Crystal	Symmetry	System	Method	Remark	Result	experiment
Ti6GaSb	P-6m2	at 2.5 GPa	DFT-LDA	-	density of states within about 0.2 eV of the Fermi level 1.006 states/eV per atom	-
Ti3Co2NiSi3	Amm2	+1.5% uniaxial strain along [100]	PET-OMat-S (machine-learned potential)	-	energy relative to the unstrained cell 1.343 meV/atom; uniaxial stress, positive in tension 2.301 GPa	-
TiCrN2	P2/m	-	MACE-MPA-0 (machine-learned potential)	-	volume 8.9 Å³/atom	-
Zn3InAlO6	R3m	-	DFT (PBEsol)	doubtful: the gap is so narrow that the bands may be inverted	electron effective mass 0.14 m_e	-
SnMgAs₂	R3m	-4.5% uniaxial strain along [0001], other dimensions held	DFT (PBEsol)	-	mean distance to the nearest neighbour 2.541 Å; shortest distance from Sn to its first shell of neighbours 2.526 Å; longest distance from Sn to its first shell of neighbours 2.700 Å	-
ScNaTe₂	I4/mcm	-	DFT (PBEsol)	-	lowest optical phonon at the zone centre (negative if imaginary) 37.68 cm⁻¹	-
FeBi₂ScO₆	R3	-	SevenNet-l3i5 (machine-learned potential)	-	shear modulus (Hill average) 45.70 GPa; Young's modulus (Hill average) 119.5 GPa; elastic constant C11 200.8 GPa; elastic constant C12 109.1 GPa; elastic constant C13 56.29 GPa; elastic constant C33 131.3 GPa	-
ReTaS₂Te₂	P3m1	-	r2SCAN+rVV10	doubtful: it includes the strain energy of another functional's geometry	formation energy -0.44 eV/atom	-
LiCu2	P6/mmm	-	DFT (PBEsol)	without LO-TO splitting	highest zone-center phonon 361 cm-1	-
VNbPbO₆	R3	-	PBE+U	-	magnetic moment 0.00 μB/atom	-
ordered Zr₀.₇₅Hf₀.₂₅O₂	Amm2	-3% uniaxial strain along [100]	PW91	-	calculated smallest direct gap 4.058 eV	-
FeAsS	P21/c	-	RPBE	doubtful	electron effective mass 2.56 m_e	-
Ga₂In₆Se₅S₃	Pm	-2.4% biaxial strain in the (001) plane, other dimensions held	PBE+D3(BJ)	-	mean distance to the nearest neighbour 2.497 Å; shortest distance from In to its first shell of neighbours 2.496 Å; longest distance from In to its first shell of neighbours 2.761 Å	-
GeAsSe	-	2D form, +2% uniaxial strain in its plane, at right angles to a shortest lattice vector, other dimensions held	DFT (PBEsol)	-	electron affinity 4.06 eV	-
rhombohedral MnLaO₃	-	-	DFT (r2SCAN)	-	magnetic moment 0.80 μB/atom	-
Ni₉Fe₂Mn	P3̄m1	+1.5% biaxial strain in the (0001) plane	MEAM (force field)	-	volume 11.5 Å³/atom	-
MoW₂S₃Se₃	-	2D form, +3% biaxial strain in its plane	PBE0@PBE	-	calculated smallest direct gap 2.492 eV	-
SiC₇	P4̄3m	+2% biaxial strain in the (001) plane, other dimensions held	non-SCC DFTB+LJ (tight binding)	-	calculated smallest direct gap 5.434 eV	-
CdCu	Pm3̄m	+0.5% biaxial strain in the (001) plane	DFT (r2SCAN)	-	lowest optical phonon at the zone centre (negative if imaginary) 159.9 cm⁻¹	-
dhcp Ag	-	-	EAM (force field)	-	volume 17.1 Å³/atom	volume = 18.04 Å³/atom (diffraction)
monoclinic VAg₃O₄	-	-1.5% biaxial strain in the (001) plane	PET-OMAD-S+D3(BJ) (machine-learned potential)	-	energy relative to the unstrained cell 1.303 meV/atom; mean in-plane stress, positive in tension -1.041 GPa	-
Sn₄Pb₂S₃Se₃	P2/m	-	DFT (PBE)	-	volume 27.5 Å³/atom	-
AgPt₂IrMo₄	Pmm2	+0.75% biaxial strain in the (001) plane	DFT (r2SCAN)	-	volume 15.4 Å³/atom	-
L12 Cu3Ag	Pm-3m	-1% biaxial strain in the (001) plane	TPSS	-	volume 12.8 Å³/atom	-